First-principles data

Calculations on aluminum-doped 4H-SiC with a doping concentration of 10^20.5 cm⁻³, grown at 1950 °C and anion share 0.3 with r²SCAN yield a log₁₀ of the hole density in cm⁻³ of 20.50, an acceptor energy level of 0.160 eV and a supersaturation of the dopant of 0.173 eV.
With DFT (r2SCAN), we obtain for SrZnO2 (Pnma) a calculated E_g^dir of 2.78 eV. In the lab, SrZnO2 (Pnma) shows a band gap of 3.95 eV (nanostructure, optical absorption edge).